Computed values

[GGA-PBEsol] mcconnellite (CuCrO2) (remark: not the ground state): ΔEf = -1.5 eV atom⁻¹ [lab value: formation enthalpy -670.8 kJ/mol (delafossite 3R, powder, 298 K, third-law analysis of literature emf data with measured heat capacity)]
[r2SCAN meta-GGA] fcc Ir: elastic stiffness constant C44 = 275.9 GPa, melting temperature Tm = 2387 K, νH = 0.241, longitudinal sound speed in the polycrystalline material = 5.582 km s⁻¹, transverse wave speed cT in a polycrystalline solid = 3.260 km s⁻¹, θD from the mean sound velocity = 443.5 K [lab value: C44 256 GPa (single crystal, 300 K), melting point 2450 °C (rounded to nearest 10 C), Poisson's ratio 0.26, longitudinal speed of sound 5285 m/s (polycrystal, 293 K), transverse speed of sound 3050 m/s (fcc), Debye temperature 430 K (fcc, mean value)]
[GFN1-xTB (tight binding)] beta-Si3N4 in P63/m, +1.5% uniaxial strain along [11-20]: calculated smallest valence-to-conduction band gap at the same k-point = 5.073 eV [lab value: unstrained Si3N4 (γ, spinel, Fd-3m): band gap 5.05 eV]
[PBE+U] Mn2Zr2O7 in No. 46: volume = 14 Å³/atom